SrTl2O2 [R-3m]
functional: LDA
m_h* (harmonic average over directions): 0.731 mₑ

Y2AlSi3 [Imm2]
functional: optB88-vdW
D(E) averaged from about 0.2 eV below to about 0.2 eV above E_F: 0.384 states/eV per atom

BaPbSe2 [R-3m]
functional: PET-MAD-S 1.6 (machine-learned potential)
formation energy from the elements: -1.54 eV/atom

Ta5Ru [P4/mmm]
functional: HSE03
calculated VBM–CBM gap: 0.00 eV

IrCuAl2 [P6_3mc]
functional: PBEsol
D(E) averaged from about 0.2 eV below to about 0.2 eV above E_F: 0.404 states/eV per atom
Hill shear modulus: 56.51 GPa
Young's modulus E in the Hill approximation: 151.6 GPa
C11: 256.4 GPa
C12: 99.93 GPa
C13: 119.6 GPa

Zr2PdAl3 [R-3m]
functional: EAM (force field)
remark: doubtful: it relaxed to a cell whose proportions differ from the given one's by over 8%
C44: 32.94 GPa
ν_VRH: 0.375
polycrystalline longitudinal sound velocity: 5.461 km/s
transverse wave speed c_T in a polycrystalline solid: 2.439 km/s
elastic Debye temperature θ_D: 310.7 K

Ba2Cu3S5 [Cmmm], +2% (001) biaxial strain
functional: PBEsol
average volume per atom: 23.7 A^3/atom

MgGaAlSe2Te2 [C2]
functional: LMBJ
effective mass of electrons: 0.38 mₑ

V2CN [P3m1]
functional: HSE06
calculated VBM–CBM gap: 0.00 eV

TaPt2S2Se4 [P3m1]
functional: r²SCAN+rVV10
average volume per atom: 21.4 A^3/atom

SnSi4Ge2C [Cm]
functional: HSE06
remark: doubtful: the cell isn't fully relaxed
formation energy from the elements: 0.28 eV/atom

ZrAuCu4 [F-43m]
functional: AM05
D(E) averaged from about 0.2 eV below to about 0.2 eV above E_F: 0.554 states/eV per atom

PtNiCuAl3 [P3m1], +2.4% strain applied along the [1-100] axis
functional: SOGGA11
D(E) averaged from about 0.2 eV below to about 0.2 eV above E_F: 0.271 states/eV per atom
direction-averaged ω_p: 6.078 eV
orientation-averaged ρλ product: 11.54 10⁻¹⁶ Ω m²
uniaxial stress (tension positive): 2.246 GPa

NbB2 (niobium diboride) [Pmmn], with the lattice vectors of WB2
functional: HSE06
D(E) averaged from about 0.2 eV below to about 0.2 eV above E_F: 0.430 states/eV per atom

FeCo2Ga [Fm-3m]
functional: LDA
average volume per atom: 10.8 A^3/atom
measured: volume 11.80 Å³/atom (diffraction)

Sr4Au4As3P [Imm2], -1.5% (001) biaxial strain
functional: HSE06
lowest ω_opt(Γ) (< 0 if imaginary): 26.57 cm^-1

TaTiNb4Si4 [P4/m]
functional: rVV10
D(E) averaged from about 0.2 eV below to about 0.2 eV above E_F: 0.555 states/eV per atom

AgTaWMo [Pmmm]
functional: rSCAN
D(E) averaged from about 0.2 eV below to about 0.2 eV above E_F: 0.750 states/eV per atom
average Fermi velocity: 4.234 10⁵ m/s

MgGaTlSe2Te2 [C2]
functional: r2SCAN
average volume per atom: 31.0 A^3/atom

Ta3Ir [Pm-3n]
functional: PBEsol
bulk modulus B: 264 GPa

K6Hg3O [C2/m], at 1 GPa
functional: SevenNet-l3i5 (machine-learned potential)
remark: without LO-TO splitting
top zone-centre optical mode: 287 cm^-1

AcLuTe3 [Cmcm]
functional: HISS
lowest ω_opt(Γ) (< 0 if imaginary): 42.75 cm^-1

Ta3CrMo2 [P4/mmm]
functional: MS-B86bl
average volume per atom: 15.9 A^3/atom

KRb3Cl4F4 [Amm2]
functional: r2SCAN
ρ_calc: 2.950 g/cm^3
mean nearest-neighbour distance: 2.408 Å
lattice parameter a: 5.563 Å
cell parameter along the b axis: 5.562 Å
unit-cell edge length c: 18.67 Å
average distance from Rb to its 5 nearest neighbors: 2.794 Å